Simulation summary

| Formula | Symmetry | System | experiment | Method | Remark | Result |
|---|---|---|---|---|---|---|
| Hg3Ag | Cmmm | - | - | DFT-LDA | - | volume per atom 20.3 Å³/atom |
| BaSrHf3Se8 | Cm | - | - | HSE06 hybrid DFT | - | theoretical density 5.924 g/cc; mean NN distance 2.720 Å; lattice parameter along the a axis 15.24 Å; lattice constant b 7.895 Å; lattice parameter c 6.819 Å; ∠(a, c) of the conventional cell 108.0 ° |
| TaPt2Al | P4/mmm | - | - | r2SCAN meta-GGA | - | ΔH_f -0.84 eV/atom |
| Zr3VIn2C2 | P3m1 | - | - | TM | - | ΔH_f -0.67 eV/atom |
| zinc-blende beryllium selenide | - | +0.5% isotropic strain within the (001) plane | - | DFT-LDA | - | volume per atom 16.5 Å³/atom |
| SrCuAg | P-6m2 | - | - | rSCAN | doubtful | mean carrier speed at the Fermi energy 7.051 10⁵ m/s |
| SrCaSn2O6 | Pmc2_1 | - | - | HISS | - | theoretical energy gap 4.82 eV |
| BaCdTe2 | I-4m2 | - | - | SevenNet-l3i5 (machine-learned potential) | without LO-TO splitting | highest phonon wavenumber at q = 0 (without LO–TO splitting) 132 cm-1 |
| Sc3In2Al | P4/mmm | - | - | revTPSS | - | electronic DOS in a window of about ±0.4 eV centered on the Fermi energy 0.836 states/eV per atom |
| rhombohedral perovskite lanthanum aluminium oxide | - | +1% axial strain in the [11-20] direction | unstrained LaAlO3 (R-3c): thermal conductivity 11.5 W/(m K) (295 K, dc heated bar), thermal conductivity 0.32 W/(cm K), or 32 W/(m K) (single crystal, substrate at superconducting YBCO bolometer operating temperature) | DFT (PBEsol) | - | lowest ω_opt(Γ) (< 0 if imaginary) 55.51 cm-1; average lattice thermal conductivity at 300 K 8.799 W/(m K); in-plane (⊥ c) lattice thermal conductivity at 300 K 8.662 W/(m K); lattice thermal conductivity parallel to c (300 K) 9.071 W/(m K); direction-averaged lattice contribution to the thermal conductivity at 300 K with every element isotopically pure 8.805 W/(m K) |
| RbHgF | P4/nmm | - | - | PET-MAD-S 1.6 (machine-learned potential) | - | C44 4.31 GPa; Voigt-Reuss-Hill Poisson ratio ν_VRH 0.332; longitudinal sound velocity v_l (polycrystalline) 2.199 km s⁻¹; S-wave velocity of the polycrystalline material 1.102 km s⁻¹; Debye temperature from elastic constants 123.7 K |
| TiWIrAl3 | Amm2 | - | - | DFT (PBEsol) | - | volume per atom 14.7 Å³/atom |
| RbKPtH2 | R3m | - | - | DFT-LDA | - | isotropic shear modulus μ (Hill approximation) 6.33 GPa; Young's modulus E in the Hill approximation 17.05 GPa; C11 27.08 GPa; C12 16.23 GPa; C13 11.77 GPa |
| TiCuZnSn | Pmmm | - | - | vdW-DF-C09 | - | electronic DOS in a window of about ±0.2 eV centered on the Fermi energy 0.422 states/eV per atom; mean carrier speed at the Fermi energy 4.777 10⁵ m/s |
| CuAgAl2Se2Te2 | P1 | - | - | SG4 | - | ΔH_f -0.37 eV/atom |
| K4AuI2Cl | P2/m | - | - | r2SCAN+D3(BJ)-ATM+SOC | - | m_e* 0.72 mₑ |
| Hf2Nb2CN3 | Pmmm | - | - | DFT-LDA | - | volume per atom 10.9 Å³/atom |
| Bi2SeS | R3m | - | - | DFT-LDA | - | ΔH_f -0.16 eV/atom |
| Rb4SSe | P4/mmm | -1% isotropic strain within the (001) plane | - | HSE06 hybrid DFT | - | theoretical direct band gap 2.802 eV; energy difference ΔE with respect to the unstrained lattice 0.212 meV per atom; direction-averaged in-plane stress σ_ip (positive for tension) -0.336 GPa |
| AgTi | P-6m2 | - | - | DFT (PBEsol) | - | phonon-limited basal-plane resistivity at 300 K 41.64 μΩ·cm; ρ_c (phonon-limited, 300 K) 113.1 μΩ·cm; e-ph coupling constant 0.476; electron mean free path at 300 K 3.963 nm |
| NbCo4Al | F-43m | -0.75% axial strain in the [001] direction | - | MACE-MPA-0 (machine-learned potential) | - | volume per atom 12.2 Å³/atom |
| trigonal elemental selenium | - | -0.75% axial strain in the [1-100] direction | unstrained Se (P3221): volume 27.10 Å³/atom (diffraction) | r2SCAN+D3(BJ) | doubtful: it relaxed to a cell whose proportions differ from the given one's by over 8% | volume per atom 27.0 Å³/atom |
| Ir2Ni2GeSi | P4mm | - | - | HSE06 hybrid DFT | - | ΔH_f -0.38 eV/atom |
| FeNiCo2Ge8 | Immm | - | - | HSE06 hybrid DFT | - | volume per atom 16.5 Å³/atom |
| BeZn3Se2Te2 | Pmm2 | - | - | PET-OMat-S+D3(BJ) (machine-learned potential) | - | isotropic shear modulus μ (Hill approximation) 28.78 GPa; Young's modulus E in the Hill approximation 74.12 GPa; Voigt-Reuss-Hill Poisson ratio ν_VRH 0.288; longitudinal sound velocity v_l (polycrystalline) 4.226 km s⁻¹; S-wave velocity of the polycrystalline material 2.307 km s⁻¹; Debye temperature from elastic constants 266.6 K |
| TaGaAs | P4/nmm | - | - | DFT-LDA | - | volume per atom 16.3 Å³/atom |
| CsSrCO3F | P-6m2 | - | - | vdW-DF2 | - | isotropic shear modulus μ (Hill approximation) 19.93 GPa; Young's modulus E in the Hill approximation 52.13 GPa; C11 77.32 GPa; C12 30.46 GPa; C13 27.35 GPa |
| Ti6Nb2VZn3 | Cmmm | +2.4% isotropic strain within the (001) plane | - | PET-OMat-S (machine-learned potential) | - | lowest ω_opt(Γ) (< 0 if imaginary) 52.03 cm-1 |
| MgCuO2 | Cmme | +1.5% axial strain in the [010] direction | - | r2SCAN meta-GGA | without LO-TO splitting | highest phonon wavenumber at q = 0 (without LO–TO splitting) 538 cm-1 |
| zinc-blende indium monophosphide | F-43m | +2% isotropic strain within the (110) plane | unstrained InP (F-43m): volume 25.03 Å³/atom (diffraction) | Vashishta (force field) | - | volume per atom 25.9 Å³/atom |
| CsKCa2As2 | P4mm | fixed CsKCa2P2 cell | - | DFT (PBEsol) | - | lowest ω_opt(Γ) (< 0 if imaginary) 52.22 cm-1; mean clamped-ion dielectric constant 6.178; zero-frequency electronic refractive index (directional average) 2.486 |
| niobium indium carbide | R3m | - | - | DFT (PBEsol) | - | electronic DOS in a window of about ±0.4 eV centered on the Fermi energy 0.391 states/eV per atom |